Simulation summary

Q: What does SCAN0 give for Na2CN2 (C2/m, No. 12) (+1% biaxial strain in the (001) plane) (remark: doubtful: the differences between the cells may be largely numerical noise or rounding)?
A: The computed min. direct gap is 5.352 eV.

Task: estimate the HSE06 result for YLuCu2Te4 (P2/m, No. 10).
Answer: computed min. direct gap 1.254 eV and median ħω of optical transitions 4.091 eV

Q: What does r2SCAN+SOC give for RbCdCl2Br (P4/mmm, No. 123)?
A: The computed min. direct gap is 2.436 eV.

Q: What does LAK give for MgHF (Pmn21, No. 31)?
A: The computed min. direct gap is 5.753 eV.

Task: estimate the HSE06 result for Zn2CdPb4STe6 (Cm, No. 8) (on the lattice of Zn2CdHg4STe6).
Answer: computed min. direct gap 1.122 eV

Q: What does r²SCAN give for BSb (P42/mnm, No. 136) (+2.4% shear strain between [110] and [001])?
A: The computed min. direct gap is 0.872 eV.

Task: estimate the HSE06+D3 result for Sb2Se2Te (R-3m, No. 166) (+2% uniaxial strain along [0001]).
Answer: computed min. direct gap 0.972 eV, strain energy 0.665 meV/atom and axial stress under uniaxial loading (tensile positive) 0.409 GPa

Task: estimate the HSE06 result for Ba3ZnAs2O (P4/mmm, No. 123).
Answer: computed min. direct gap 1.120 eV and directionally averaged hole effective mass (harmonic mean) 0.331 m0

Q: What does HSE06+D3 give for ScI3 (P63/m, No. 176) (started as P63/m)?
A: The computed min. direct gap is 2.747 eV.

Q: What does HSE06 give for ordered Ga0.75Al0.25P0.75As0.25 (Pmm2, No. 25)?
A: The computed min. direct gap is 2.230 eV.

Q: What does PBEsol give for ordered Ba0.5Sr0.5TiO3 (Pmm2, No. 25)?
A: The computed min. direct gap is 2.163 eV.
Measurements on Ba0.5Sr0.5TiO3 (alloy, Pm-3m) find a smallest direct gap of 3.96 eV (film, optical transmittance).

Q: What does LDA give for Bi2GeO5 (Cmc21, No. 36) (-3.6% uniaxial strain along [010])?
A: The computed min. direct gap is 2.676 eV.
Experimentally, Bi2GeO5 (orthorhombic, Cmc21) has an optical gap of 3.35 eV (powder, nanostructure, from absorption edge near 370 nm, nanosheet microflowers, UV-vis diffuse reflectance).

Task: estimate the DD-PBE0 result for GeIBr (C2/m).
Answer: computed min. direct gap 2.836 eV

Q: What does SCAN+rVV10 give for Hf4SnS4Se6 (P3m1) (+3% uniaxial strain along [1-100])?
A: The computed min. direct gap is 1.152 eV.

Task: estimate the DD-PBE0 result for monoclinic benzene (C6H6) (+1.5% biaxial strain in the (001) plane).
Answer: computed min. direct gap 7.128 eV

Task: estimate the DD-RSH-CAM result for anatase TiO2 (+0.75% shear strain between [001] and [110]).
Answer: computed min. direct gap 4.950 eV
In experiments on unstrained TiO2 (anatase, I41/amd), the smallest direct gap is 3.5 eV.